Computed values

Formula  Space group  System  experiment  Method  Remark  Result
Ti2Ga  -  (10-10) film, about 8 Å thick, with Tl for the outermost Ga  -  r²SCAN  -  work function 4.20 eV
MgPbF4  P4/mmm  -  -  LDA  -  mean electron effective mass 0.87 electron masses
(10-10) Hf2CO surface  R-3m  film 5.6 angstroms in thickness  -  GGA-PBEsol  -  mean distance to the nearest neighbour 2.099 Å; distance between the film's outermost nuclei 4.537 Å; shortest distance between two atoms 2.060 Å
beta-Si3N4  P63/m  neutral N vacancy (site 1 of 2), 42-atom cell, Si-rich  -  SevenNet-l3i5 (machine-learned potential)  -  formation energy 2.95 eV
Cd3F2BrCl3  Fmm2  -  -  LAK  doubtful: it includes the strain energy of another functional's geometry  formation energy -1.69 eV per atom
(11-20) wurtzite cadmium(II) telluride surface  P63mc  film 7.0 angstroms in thickness  -  PET-OMAD-S (machine-learned potential)  -  surface energy 0.24 J/m²
MoTaS4  P-6m2  I(S) defect (next to 3 Ta), substitution level 1/16  -  SCAN  doubtful: it includes the strain energy of another functional's geometry  substitution energy 0.67 eV
naquite (iron monosilicide)  -  (001) face, film 8.8 angstroms in thickness  -  CHGNet 0.3.0 (machine-learned potential)  -  surface energy 0.91 J/m²
baddeleyite-type TiO2  P21/c  (100) surface, 4.7 Å film  bulk TiO2 (phase not stated): band gap = 3.2 eV (pure)  HSEsol  -  calculated band gap 3.87 eV
lead zirconate titanate 50/50  P4mm  N(O) defect (next to 1 Ti and 1 Zr), N doping level: 8.33%  -  GGA-PBEsol  -  lattice constant a 3.933 Å; lattice constant c 8.753 Å; mean distance from the doped site to its 2 nearest neighbours 2.179 Å; change in volume per atom 0.899 %
NbW2MoS8  Pmm2  -  -  GGA-PBE  -  density of states within about 0.4 eV of the Fermi level 0.239 states/eV per atom
AlGaP2  R3m  -  -  WC  doubtful: it includes the strain energy of another functional's geometry  formation energy -0.49 eV per atom
Al3Ga3Sb5P  Cm  -  -  GGA-PBE  doubtful: it includes the strain energy of another functional's geometry  formation energy -0.19 eV per atom
BaSrF4  R-3m  -  -  PET-MAD-S 1.6 (machine-learned potential)  without LO-TO splitting  highest zone-center phonon frequency 305 cm⁻¹
(001) Sc2InN3 surface  Immm  film 9.6 angstroms in thickness  -  optB88-vdW  -  electron affinity 3.41 eV
CoLiF4  P21/c  -  a = 5.435, b = 4.653, c = 5.539 Å (170 K, neutron powder diffraction, on the paper's own axes)  GGA-PBE  not the ground state  lattice constant a 5.529 Å; lattice constant b 4.786 Å; lattice constant c 5.635 Å
aluminum monophosphide  -  (110) slab, around 8 angstroms thick, outermost phosphorus swapped out for nitrogen  -  HSE  -  calculated band gap 1.39 eV
InAlSc3N5  Imm2  -  -  GGA-PBEsol  -  formation energy -1.42 eV per atom
Mo2PbCaO8  I-4  Cl(O) defect (site 1 of 2), Cl doping level: 12.5%  -  PBE+U  -  net spin moment of the cell 1 μB; largest spin moment on one atom 0.882 μB
TiMo  Cmmm  (010) surface, 6.9 Å film  -  GGA-PBEsol  -  surface energy 2.42 J/m²
Zr2TaNbN4  Pmm2  Sc substituting for Zr (site 1 of 2), 25% Sc  -  r²SCAN  -  lattice constant a 3.057 Å; lattice constant b 5.491 Å; lattice constant c 5.343 Å; mean distance from the doped site to its 6 nearest neighbours 2.272 Å; change in volume per atom -0.775 %
Ga3Al2P5  R3m  (11-20) surface, 5.8 Å film  -  GGA-PBE  -  surface energy 0.85 J/m²
elemental lead  -  (0001) slab, around 12 angstroms thick, outermost lead swapped out for sodium  -  GGA-PBEsol  doubtful  density of states within about 0.2 eV of the Fermi level 0.571 states/eV per atom
Cd2SSe  P4/mmm  neutral S-on-Se antisite, 32-atom cell  -  GGA-PBE  doubtful  density of states within about 0.4 eV of the Fermi level 0.091 states/eV per atom